First-principles data

Crystal  Symmetry  Case  Functional  Remark  Result  experiment
InS  P-3m1  -  PBEsol+D3  -  calculated direct gap Eg,dir 0.472 eV  InS (β, orthorhombic): smallest direct gap = 2.58 eV
PbZn4Se5  I-4m2  -  TPSSh  -  calculated direct gap Eg,dir 1.867 eV  -
ordered AuBr₀.₅I₀.₅  -  nanosheet  HSEsol  -  calculated direct gap Eg,dir 1.766 eV  -
C₂H₆Zn  P2₁/c  -  HSE06+D3  -  calculated direct gap Eg,dir 5.667 eV  -
Ta₂TiO₆  Cm  -  HSE06  -  calculated direct gap Eg,dir 1.030 eV  -
CdGeCl₆  R-3  same cell size and shape as CdSnCl₆  HSE06  -  calculated direct gap Eg,dir 2.791 eV; VRH shear modulus G 9.02 GPa; isotropic Young's modulus in the Voigt–Reuss–Hill (VRH) scheme 22.75 GPa; elastic stiffness constant C11 24.80 GPa; elastic stiffness constant C12 6.26 GPa; elastic stiffness constant C13 11.00 GPa  -
K₂SeCl₄I₂  I4/mmm  -  DD-RSH-CAM  -  calculated direct gap Eg,dir 3.103 eV  -
C₁₅H₂₆O₃S  P1  pressure: 1.5 GPa  evGW0@r2SCAN  -  calculated direct gap Eg,dir 7.381 eV  -
K₃In₂Br₅  I4/mmm  -  vdW-DF-cx  -  calculated direct gap Eg,dir 1.897 eV  -
β-Li₃TaO₄  C2/c  pressure: 10 GPa  PBE0  -  calculated direct gap Eg,dir 6.877 eV  Li3TaO4 (C2/c) at ambient pressure: smallest direct gap = 4.85 eV (diffuse reflectance)
Cd4Zn4Se7Te  Pmm2  +1.5% shear strain between [001] and [100]  HSE06  -  calculated direct gap Eg,dir 1.600 eV; strain energy 0.544 meV per atom; shear stress σs 0.433 GPa  -
RbPbAs  P6₃mc  -  GW (G₀W₀@PBE)  doubtful: the result may have an error that comes from the set-up or the analysis  calculated direct gap Eg,dir 0.843 eV  -
Ba6SSe3Te2  C2/m  -  HSE06  -  calculated direct gap Eg,dir 2.580 eV  -
C₃H₃BrN₂Se₃  P2₁/m  -  r2SCAN+D3(BJ)  -  calculated direct gap Eg,dir 1.566 eV  -
In₂O₃  C2/m  pressure: 15 GPa  HSE06  -  calculated direct gap Eg,dir 2.686 eV  In2O3 (cubic, Ia-3) at ambient pressure: band gap = 2.8 eV
SiGe5O12  Cm  at 4.5 GPa  optB88-vdW  -  calculated direct gap Eg,dir 3.653 eV  -
C4H5N3O5  P-1  -  r2SCAN+D4  -  calculated direct gap Eg,dir 2.942 eV  -
BaSi₂  P4₃32  +2.4% biaxial strain parallel to (001), zero out-of-plane strain  evGW@r2SCAN  doubtful  calculated direct gap Eg,dir 0.336 eV  BaSi2 (Pnma): smallest direct gap = 1.39 eV (film, 500 nm, 295 K, direct absorption edge from photocurrent spectrum)
AuCl₃  P2₁/c  +1.5% (001) biaxial strain  evGW0@r2SCAN  -  calculated direct gap Eg,dir 3.715 eV; median optical excitation energy 8.649 eV  -
In5AlP4Bi2  P3m1  on the lattice of In5AlP4Sb2  HSE06  doubtful: the k-points may have missed a band edge, or a crossing of bands  calculated direct gap Eg,dir 0.155 eV  -
AlGa₃S₄Cl₄  Cm  -  DSH  -  calculated direct gap Eg,dir 5.921 eV  -
Ba₂AlNbO₆  Fm-3m  -  r2SCAN  -  calculated direct gap Eg,dir 3.458 eV  -
YAgO2  R-3m  -  rSCAN  -  calculated direct gap Eg,dir 3.516 eV  -
CaLiP  P6₃/mmc  -  DD-RSH-CAM  -  calculated direct gap Eg,dir 2.435 eV  -
C₂H₃CuClN  P2₁/m  same cell size and shape as C₂H₃AuClN  r2SCAN+D3(BJ)  -  calculated direct gap Eg,dir 3.323 eV  -
ScCl₃  P2₁/c  pressure: 8 GPa  LDA  -  calculated direct gap Eg,dir 2.563 eV  -
C40 CrSi2  P6222  -  PBEsol  -  calculated direct gap Eg,dir 0.527 eV  smallest direct gap = 0.67 eV (optical absorption)
C28H12F4N4O2S2  P-1  at 2 GPa  HSE06+D3  -  calculated direct gap Eg,dir 0.808 eV  -
Al₈N₄AsP₃  Cm  uniaxial [010] strain of +0.75%  TPSSh  -  calculated direct gap Eg,dir 0.659 eV  -
Mg2Hg2S3Se  R3m  -  SCAN+rVV10  -  calculated direct gap Eg,dir 0.645 eV  -
Ba₂SrSn₂O₇  I4/mmm  pressure: 5 GPa  PBEsol  -  calculated direct gap Eg,dir 2.895 eV  -
bismuthinite (Bi₂S₃)  -  +3% (100) biaxial strain  CAM-B3LYP  -  calculated direct gap Eg,dir 4.635 eV  Bi2S3 (Pnma): smallest direct gap = 1.7 eV (electrodeposited film)